Computed values

Formula; Space group; System; Functional; Remark; Result; lab value
cubic CuPbRh₂; Fm3̄m; -; r2SCAN-L; -; computed band gap 0.00 eV; -
anatase O₂Ti; I4₁/amd; uniaxial strain ε = -0.75% along [100]; DFT-r2SCAN; without LO-TO splitting; highest zone-center phonon 643 cm-1; unstrained O2Ti (anatase, I41/amd): highest zone-centre phonon = 639 cm⁻¹ (powder, Raman)
Hf2ZrN; Cmmm; -; vdW-DF; -; "density of states within about 0.2 eV of the Fermi level 0.486 states/eV per atom; mean Fermi velocity 3.718 10⁵ m/s"; -
hexagonal Cu₂Ta; P6/mmm; -; MACE-MPA-0 (machine-learned potential); -; "shear modulus (Hill average) 67.34 GPa; Young's modulus (Hill average) 180.8 GPa; elastic constant C11 309.3 GPa; elastic constant C12 136.2 GPa; elastic constant C13 130.5 GPa; elastic constant C33 307.1 GPa"; -
rhombohedral C₂HfNb₂; R3̄m; -; PET-MAD-S 1.6 (machine-learned potential); -; bulk modulus 200 GPa; -
trigonal AlHfNbO₆; P3̄1c; -; DFT-r2SCAN; without LO-TO splitting; highest zone-center phonon 741 cm-1; -
monoclinic Cu₂In₂Se₅Zn; Cm; -; MACE-MPA-0+D3(BJ) (machine-learned potential); -; formation energy -0.46 eV/atom; -
tetragonal IrRuW₂; I4/mmm; -; DFT-PBEsol; -; "elastic constant C13 262.2 GPa; elastic constant C33 535.2 GPa; elastic constant C44 210.3 GPa; Poisson's ratio (Hill average) 0.289; longitudinal speed of sound in a polycrystal 5.534 km/s; transverse speed of sound in a polycrystal 3.015 km/s"; -
cubic IrMg₂Ni; Fm3̄m; -; RPA@r2SCAN; -; formation energy -0.25 eV/atom; -
monoclinic N₆Zn; C2; -; SCAN0; -; computed band gap 5.99 eV; -
monoclinic CdCu₂PbS₂Se₂; C2; +1.2% [010]/[100] shear strain; DFT-HSE06; -; "energy relative to the unstrained cell 0.345 meV/atom; shear stress 0.385 GPa"; -
hexagonal STeTi; P6̄m2; under 1.5 GPa; rVV10; -; magnetic moment 0.03 μB/atom; -
monoclinic Ag₂LuSe₆Sr₂Y; Cm; -; DFT-HSE06; -; computed smallest direct gap 1.562 eV; -
monoclinic Al₂As₃Ga₂N; Cm; -; DFT-PBEsol; -; volume 19.1 Å³/atom; -
trigonal Be₂HgTe₄Zn; P3m1; -; PBEsol+U; -; "elastic constant C13 29.40 GPa; elastic constant C33 116.8 GPa; elastic constant C44 19.44 GPa; Poisson's ratio (Hill average) 0.294; longitudinal speed of sound in a polycrystal 3.646 km/s; transverse speed of sound in a polycrystal 1.970 km/s"; -
Zr2TiN; P63/mmc; -; PBEsol+DMFT; -; "largest lasting moment of a d shell in the paramagnet 0.220 μB; largest instantaneous moment of a d shell 1.665 μB; mass enhancement of the quasiparticles 1.145"; -
hexagonal GeOSc₂; P6₃/mmc; -; DFT-PBEsol; -; formation energy -1.89 eV/atom; -
TaGe2; I4/mmm; on the lattice of MoGe2; HISS; -; "density of states within about 0.2 eV of the Fermi level 0.189 states/eV per atom; mean Fermi velocity 10.99 10⁵ m/s"; -
cubic BeTe; F4̄3m; -; DFT-r2SCAN; -; static dielectric constant 8.2; -
orthorhombic CN; Pnnm; uniaxial strain ε = -0.5% along [010]; DFT-r2SCAN; without LO-TO splitting; highest zone-center phonon 1354 cm-1; unstrained CN (Pbca): highest zone-centre phonon = 2340 cm⁻¹ (20 K, Raman spectroscopy)
rhombohedral CdMgS₆Si₂; R3; -; DFT-r2SCAN; -; "mean electronic relative permittivity 7.053; long-wavelength refractive index (mean over directions) 2.656"; -
tetragonal Ni₂Si₂Yb; I4/mmm; +1.5% isotropic strain within the (100) plane; DFT-r2SCAN; -; "density 7.713 g/cm³; mean distance to the nearest neighbour 2.430 Å; longest distance from Yb to its first shell of neighbours 3.149 Å"; -
tetragonal AlCa₂Sr; P4/mmm; -; DFT-r2SCAN; -; volume 37.0 Å³/atom; -
tetragonal Mg₂P₄SiSn; I4̄; -; DFT-r2SCAN; without LO-TO splitting; highest zone-center phonon 461 cm-1; -